Simulation summary

crystal	symmetry	system	method	remark	result	experiment
Hf2P2PdRu	Cm	-	HSE06	-	density 9.969 g/cm³; mean distance to the nearest neighbour 2.528 Å	-
C4H21NO6	P2_1/m	under an applied pressure of 0.5 GPa	r²SCAN+D3(BJ)	-	density 1.261 g/cm³; mean distance to the nearest neighbour 1.030 Å; shortest distance from O to its first shell of neighbours 0.983 Å; longest distance from O to its first shell of neighbours 1.030 Å	-
Ba2BiCu2Sb	P-4m2	-	r²SCAN	-	density 6.742 g/cm³; mean distance to the nearest neighbour 3.068 Å; lattice constant a 5.034 Å; lattice constant c 14.24 Å; mean distance from the Ba site to its 4 nearest neighbours 3.083 Å	-
As2CeRu2	I4/mmm	-	PBEsol	-	density 9.332 g/cm³; mean distance to the nearest neighbour 2.577 Å; lattice constant a 4.142 Å; lattice constant c 10.21 Å; mean distance from the As site to its 5 nearest neighbours 2.456 Å	a = 4.17, c = 10.387 Å (300 K, powder XRD)
Si8VW3	Cmmm	-	r²SCAN	-	density 8.661 g/cm³; mean distance to the nearest neighbour 2.568 Å; lattice constant a 6.367 Å; lattice constant b 15.59 Å; lattice constant c 3.196 Å; mean distance from the V site to its 10 nearest neighbours 2.563 Å	-
LuZr4In	Cmmm	-	r²SCAN	-	density 7.622 g/cm³; mean distance to the nearest neighbour 3.130 Å; lattice constant a 4.521 Å; lattice constant b 14.58 Å; lattice constant c 4.327 Å; mean distance from the Lu site to its 12 nearest neighbours 3.275 Å	-
chromium monophosphide	I4_1md	-	r²SCAN	-	density 5.671 g/cm³; mean distance to the nearest neighbour 2.316 Å; lattice constant a 3.025 Å; mean distance from the Cr site to its 6 nearest neighbours 2.319 Å	CrP (Pnma): density = 5.49 g/cm³ (X-ray)
ClO6SrTl	P312	-	HSE06	doubtful: two programs disagree under PBEsol	density 5.729 g/cm³; mean distance to the nearest neighbour 1.824 Å; lattice constant a 5.271 Å; mean distance from the Cl site to its 6 nearest neighbours 1.665 Å	-
CoRu5	Amm2	-	PBEsol	-	density 12.17 g/cm³; mean distance to the nearest neighbour 2.594 Å; lattice constant a 4.195 Å; lattice constant b 2.668 Å; lattice constant c 13.76 Å; mean distance from the Ru site to its 12 nearest neighbours 2.631 Å	-
Mg2O6WY	R3	-	r²SCAN	-	density 6.088 g/cm³; mean distance to the nearest neighbour 2.016 Å; lattice constant a 5.316 Å; lattice constant c 13.95 Å; mean distance from the Y site to its 6 nearest neighbours 2.300 Å	-
AsHfNi5	P4/mmm	-	r²SCAN	-	density 10.06 g/cm³; mean distance to the nearest neighbour 2.420 Å; lattice constant a 3.714 Å; lattice constant c 6.546 Å; mean distance from the Hf site to its 12 nearest neighbours 2.623 Å	-
BaO6PbZr2	Pmm2	-	r²SCAN	-	density 6.990 g/cm³; mean distance to the nearest neighbour 2.191 Å; lattice constant a 4.189 Å; lattice constant b 8.370 Å; lattice constant c 4.221 Å; mean distance from the Zr site to its 6 nearest neighbours 2.107 Å	-
F2O6P2Pb	P-3	-	r²SCAN+D3(BJ)	-	density 4.440 g/cm³; mean distance to the nearest neighbour 1.578 Å; lattice constant a 5.050 Å; lattice constant c 6.827 Å; mean distance from the Pb site to its 6 nearest neighbours 2.140 Å	-
Ag3F6Rb	Cmmm	-	r²SCAN	-	density 5.169 g/cm³; mean distance to the nearest neighbour 2.185 Å; lattice constant a 8.012 Å; lattice constant b 11.77 Å; lattice constant c 3.565 Å; mean distance from the F site to its first shell of neighbours 2.244 Å	-
PdMnO2	R-3m	-	r²SCAN	-	density 6.926 g/cm³; mean distance to the nearest neighbour 1.997 Å; lattice constant a 2.977 Å; lattice constant c 18.12 Å; mean distance from the Mn site to its 6 nearest neighbours 1.991 Å	-
C15 Co2Sc	-	-	PBEsol	-	density 6.952 g/cm³; mean distance to the nearest neighbour 2.534 Å; lattice constant a 6.776 Å; mean distance from the Sc site to its 16 nearest neighbours 2.840 Å	a = 6.928 Å (MgCu2 type)
Co4MnPb2Ti	P4/nmm	-	PBEsol	-	density 11.24 g/cm³; mean distance to the nearest neighbour 2.611 Å; lattice constant a 4.287 Å; lattice constant c 12.10 Å; mean distance from the Pb site to its first shell of neighbours 2.732 Å	-
Hg4Se2SnTe3	R-3m	-	r²SCAN	-	density 8.957 g/cm³; mean distance to the nearest neighbour 2.981 Å; lattice constant a 4.243 Å; lattice constant c 52.16 Å; mean distance from the Hg site to its 6 nearest neighbours 3.022 Å	-
HfIr2Sc	Pm-3m	-	r²SCAN	-	density 14.74 g/cm³; mean distance to the nearest neighbour 2.800 Å; lattice constant a 6.495 Å	-
Ag4Ba3La	P4/mmm	-	r²SCAN	-	density 6.323 g/cm³; mean distance to the nearest neighbour 3.387 Å; lattice constant a 3.996 Å; lattice constant c 16.16 Å; mean distance from the Ag site to its first shell of neighbours 3.398 Å	-
CdCoSe2	P-4m2	-	rVV10	not the ground state	density 5.636 g/cm³; mean distance to the nearest neighbour 2.639 Å; lattice constant a 4.332 Å; lattice constant c 5.170 Å; mean distance from the Cd site to its 8 nearest neighbours 2.851 Å	-
Ge2Nb2O7	C2/m	-	HSE06	-	density 4.200 g/cm³; mean distance to the nearest neighbour 1.892 Å; lattice constant a 6.308 Å; lattice constant b 9.433 Å; β of the conventional cell 106.3 °; mean distance from the Ge site to its 6 nearest neighbours 2.412 Å	-
RbLiIrCl6	P-31c	-	r²SCAN	-	density 3.241 g/cm³; mean distance to the nearest neighbour 2.459 Å; lattice constant a 6.315 Å; lattice constant c 14.76 Å	-
Al2Pd	Fm-3m	biaxially strained by -1% in the (110) plane	r²SCAN	-	density 5.228 g/cm³; mean distance to the nearest neighbour 2.541 Å; shortest distance from Pd to its first shell of neighbours 2.541 Å; longest distance from Pd to its first shell of neighbours 2.556 Å; strain normal to the (110) plane 1.099 %	-